* BaLaPSe in #160: hybrid DFT (HSE06) calculated lowest direct bandgap 1.621 eV, hole effective mass mh* harmonically averaged over directions 0.545 m₀
* CsO₅RbSb₂ in #1: DD-r2SCANH calculated lowest direct bandgap 6.012 eV
* Ca₄O₈SiSn in #65: vdW-DF2 calculated lowest direct bandgap 3.708 eV
* B₃Ga₂InN₆ in #189: DFT-LDA calculated lowest direct bandgap 0.930 eV
* hafnium tungstate (HfW₂O₈) in #164, (0001) biaxial strain, ε = -1%: r2SCAN+D3(BJ) calculated lowest direct bandgap 4.113 eV
* MgAl2SnO6 in R3: hybrid DFT (HSE06) calculated lowest direct bandgap 5.298 eV
* PtS₆Se₂Zr₃ in #156, (0001) biaxial strain, ε = -3%: HSE06+D3 calculated lowest direct bandgap 1.857 eV, elastic strain energy 23.33 meV/atom, average in-plane normal stress (+ tensile, − compressive) -5.546 GPa
* CsHgN₃O₆ in #146: SCAN0 calculated lowest direct bandgap 4.590 eV
* SSb₂Sc₂Te₅, two-dimensional crystal: hybrid DFT (HSE06) calculated lowest direct bandgap 1.623 eV
* GeSi4 in I-4m2: SCAN calculated lowest direct bandgap 0.752 eV
* AlCdGaSe₃Te in #1: hybrid DFT (HSE06) calculated lowest direct bandgap 2.544 eV, shear modulus (VRH average) 19.39 GPa, Poisson's ratio from the Hill-averaged bulk and shear moduli 0.310, polycrystalline longitudinal elastic wave velocity vl 3.795 km/s, transverse sound velocity vt of the polycrystalline aggregate 1.992 km/s, θD^el 218.8 K
* CaO₈S₂Sr in #148, -0.8% axial strain in the [0001] direction: LAK calculated lowest direct bandgap 6.872 eV
* C5OsSe5 in C2/c: evGW0@r2SCAN calculated lowest direct bandgap 2.460 eV
* InAlTe2 in I-42d: DFT (r2SCAN) calculated lowest direct bandgap 1.786 eV
* C₃H₅N₉ in #2: r2SCAN+D3(BJ) calculated lowest direct bandgap 3.655 eV
* cesium tetrafluoroantimonate(III) (CsSbF₄) in #5: hybrid DFT (HSE06) calculated lowest direct bandgap 5.678 eV
* CaH₄K₂ in #139: DD-PBE0 calculated lowest direct bandgap 6.024 eV
* BiCsKLaS₄ in #10: r2SCAN+D3(BJ) calculated lowest direct bandgap 2.524 eV
* Mg3ZnS2Se2 in P3m1: vdW-DF calculated lowest direct bandgap 2.146 eV
* S₇SnY₄ in #164, under an applied pressure of 0.5 GPa: B3PW91 calculated lowest direct bandgap 2.551 eV
* As₃In₅S₃ in #25: hybrid DFT (HSE06) calculated lowest direct bandgap 1.069 eV
* lead borophosphate (PbBPO₅) in #152: B3PW91 calculated lowest direct bandgap 6.509 eV, median optical transition energy E_med 12.04 eV
* As₂CsMg₃PZn in #25: DFT-LDA calculated lowest direct bandgap 0.950 eV
* AlGa₃N₄ in #38: hybrid DFT (HSE06) calculated lowest direct bandgap 3.593 eV, hole effective mass mh* harmonically averaged over directions 0.716 m₀ [experiment: AlGa3N4 (alloy, P63mc): band gap = 3.95 eV (film, 106 nm, 300 K, spectroscopic ellipsometry)]
* Cl₃LiNa₂O₃W in #146: revTPSS calculated lowest direct bandgap 3.517 eV
* Rn in #229, under an applied pressure of 3 GPa: LAK calculated lowest direct bandgap 5.121 eV
* Hg₂STe in #1, +3.6% axial strain in the [100] direction: evGW0@r2SCAN calculated lowest direct bandgap 1.584 eV
* Pb₆S₂SeTe₃ in #12, (001) biaxial strain, ε = +1.5%: hybrid DFT (HSE06) calculated lowest direct bandgap 1.079 eV, median optical transition energy E_med 2.773 eV
* Cl₅LiSn₂ in #1: hybrid DFT (HSE06) calculated lowest direct bandgap 3.543 eV
* arsenic trichloride (AsCl₃) in #148: GW (G0W0 from PBE) calculated lowest direct bandgap 6.532 eV
* PbO2 in I41/amd, +3% biaxial strain in the (100) plane: HSEsol (remark: doubtful) calculated lowest direct bandgap 1.144 eV
* AgAsCsRb in #11, using the CsRbAgSb cell parameters: hybrid DFT (HSE06) calculated lowest direct bandgap 1.172 eV